Calculated properties

Q: What does r2SCAN50+SOC give for the Hf_Ti defect (site 2 of 2) in Th2S3-type titanium sesquioxide (x_Hf = 12.5%) (remark: doubtful)?
A: The computed largest energy gap near the Fermi level is 3.117 eV and the computed ε(lowest unoccupied) − ε(highest occupied) is 3.117 eV.
Experimentally, undoped Ti2O3 (corundum, R-3c) has a band gap of 0.1 eV (earlier experiment).

Q: What does PBEsol give for rock-salt indium(III) nitride?
A: The average DOS within approximately ±0.4 eV of the Fermi level is 0.179 states/eV per atom.

Q: What does HSE06 give for a (11-20)-oriented MoWTa2C4 surface (P3m1) (4.4 Å thick film)?
A: The WF is 4.23 eV.

Task: estimate the vdW-DF3-opt2 result for the (100) surface of beta-MoB (Cmcm) (9.4 Å film) (remark: doubtful: it includes the strain energy of another functional's geometry).
Answer: surface energy γ 4.07 J/m²

Q: What does r2SCAN+D3(BJ) give for MoNbTaS5Se (P1)?
A: The volumetric mass density is 5.849 g/cm^3, the mean nearest-neighbour (NN) spacing is 2.441 Å, the unit-cell edge length a is 5.713 Å, the cell parameter along the b axis is 5.714 Å, the unit-cell parameter c is 6.396 Å and the average distance d_avg from Ta to the 6 nearest atoms is 2.473 Å.

Q: What does LDA give for the Ga_Au defect in AuRuTa (I4mm) (on 1 of 9 sublattice sites)?
A: The substitutional energy is -0.75 eV.

Q: What does AM05 give for the (10-10) surface of LuCuIn (P-62m) (12.6 Å film) (remark: doubtful)?
A: The average DOS within approximately ±0.2 eV of the Fermi level is 0.590 states/eV per atom.

Q: What does HISS give for a (001)-oriented Rh2Ru surface (I4/mmm) (17.0 Å thick film)?
A: The WF is 4.75 eV.

Task: estimate the MS1 result for a (0001)-oriented Ir3Ta surface (R-3m) (17.8 Å thick film).
Answer: average DOS within approximately ±0.2 eV of the Fermi level 0.552 states/eV per atom

Q: What does PBEsol give for TaRhNiZn (I-4m2)?
A: The formation enthalpy is -0.41 eV per atom.

Q: What does HSE06 give for Gd2S3-type yttria?
A: The average volume per atom is 12.7 Å³ per atom.
In the lab, Y2O3 (Ia-3) shows a volume of 14.91 Å³/atom (diffraction).

Task: estimate the HISS result for a (010)-oriented Ca3Sr2Ba4 surface (C2/m) (9.3 Å thick film) (remark: doubtful: it includes the strain energy of another functional's geometry).
Answer: surface energy γ 0.34 J/m²

Q: What does HSE06 give for the Va_O^× defect (next to 2 Cr and 4 Mg) in CrVMg6O8 (P4/mmm) (periodic cell with 32 atoms)?
A: The average DOS within approximately ±0.4 eV of the Fermi level is 0.007 states/eV per atom, the net spin magnetisation per cell is 2 μB and the maximum spin magnetic moment on a single atom is 3.326 μB.

Q: What does r²SCAN give for the As_Se defect (site 4 of 8) in AlGa3Cu4Se8 (P1) (on 1 of 16 sublattice sites)?
A: The unit-cell edge length a is 5.602 Å, the cell parameter along the b axis is 6.818 Å, the unit-cell parameter c is 10.46 Å, the average of the 4 shortest interatomic distances from the doping site is 2.360 Å and the ΔV_atom/V_atom is -0.005 %.

Task: estimate the HSE12s result for In substituting for Au in MgYAu2 (Fm-3m) (1 in 16).
Answer: average DOS within approximately ±0.4 eV of the Fermi level 0.459 states/eV per atom

Task: estimate the HSE06 result for Ag2HgSiSe2Te2 (C2).
Answer: computed largest energy gap near the Fermi level 0.875 eV and computed ε(lowest unoccupied) − ε(highest occupied) 0.875 eV

Q: What does r2SCAN+SOC give for a (100)-oriented α-tungsten monoboride surface (7.8 Å thick film)?
A: The WF is 4.71 eV.

Q: What does LDA give for BiCu (Pmma)?
A: The average DOS within approximately ±0.2 eV of the Fermi level is 0.337 states/eV per atom.

Task: estimate the r²SCAN result for the Bi_S defect (4-fold site) in Li5PS4Cl2 (Amm2) (x_Bi = 25%).
Answer: maximum spin magnetic moment on a single atom 0.524 μB

Task: estimate the HSE06 result for the H_i^× defect in VAgF6 (C2/m) (periodic cell with 32 atoms) (remark: doubtful).
Answer: computed largest energy gap near the Fermi level 1.164 eV

Task: estimate the MGGAC result for a (110)-oriented HfSc4Mg3 surface (P4/mmm) (11.4 Å thick film).
Answer: average DOS within approximately ±0.2 eV of the Fermi level 1.036 states/eV per atom

Q: What does HSE06 give for Zn5ZrMg4 (P4/mmm) (remark: doubtful)?
A: The average DOS within approximately ±0.2 eV of the Fermi level is 0.267 states/eV per atom.

Task: estimate the LDA result for InZn6SrBa (P3m1) (remark: doubtful: it includes the strain energy of another functional's geometry).
Answer: formation enthalpy -0.17 eV per atom

Task: estimate the HSE06 result for HfAu3NaTe4 (P-43m).
Answer: computed largest energy gap near the Fermi level 1.419 eV and computed ε(lowest unoccupied) − ε(highest occupied) 1.419 eV

Task: estimate the HSE06 result for a (010) film of PdNiSn (about 9 Å thick (on the ordered crystal's own axes), with Au for the outermost Pd).
Answer: WF 4.54 eV

Task: estimate the MACE-MPA-0 (machine-learned potential) result for IrCs2Cl4Br2 (I4/mmm).
Answer: G_VRH 4.71 GPa, E_VRH 11.91 GPa, second-order elastic constant C11 18.44 GPa, second-order elastic constant C12 4.98 GPa, second-order elastic constant C13 5.27 GPa and second-order elastic constant C33 10.43 GPa

Task: estimate the AM05 result for the (100) surface of NiCu2Al (I4/mmm) (7.0 Å film) (remark: doubtful: it includes the strain energy of another functional's geometry).
Answer: surface energy γ 2.31 J/m²

Q: What does MS-B86bl give for the H_i^× defect in NbHf4C2N3 (I4mm) (periodic cell with 50 atoms)?
A: The average DOS within approximately ±0.4 eV of the Fermi level is 0.281 states/eV per atom.

Q: What does r²SCAN give for simple cubic polonium?
A: The unit-cell edge length a is 3.336 Å, the volumetric mass density is 9.347 g/cm^3, the mean nearest-neighbour (NN) spacing is 3.336 Å and the shortest interatomic distance is 3.336 Å.
Measurements on it find a = 3.359 Å (α simple cubic) and a density of 9.3 g/cm³ (α, 293 K, given as specific gravity).

Q: What does r²SCAN give for Ni3Pt4TiSi8 (Pm)?
A: The unit-cell edge length a is 5.977 Å, the cell parameter along the b axis is 3.487 Å and the unit-cell parameter c is 10.81 Å.

Task: estimate the PBEsol result for CuLa6Se5 (C2/m).
Answer: bulk elastic modulus 73 GPa

Q: What does r²SCAN give for Ba2NiTe4O10Cl2 (P-1)?
A: The maximum spin magnetic moment on a single atom is 1.646 μB.